Rb2KInF6 (I4/m): theory against experiment

Volume
- measured: 18.76 Å³/atom (270 K, diffraction)
- calculated, PBE: 19.83 Å³/atom
- calculated, r2SCAN: 18.67 Å³/atom
- calculated, HSE06: 19.21 Å³/atom

Lattice constant a
- measured: 6.421 Å (270 K, diffraction)
- measured: 6.421 Å (270 K, X-ray powder diffraction)
- calculated, HSE06: 6.42 Å
- calculated, r2SCAN: 6.35 Å

Lattice constant c
- measured: 9.101 Å (270 K, diffraction)
- calculated, r2SCAN: 9.262 Å
- calculated, HSE06: 9.313 Å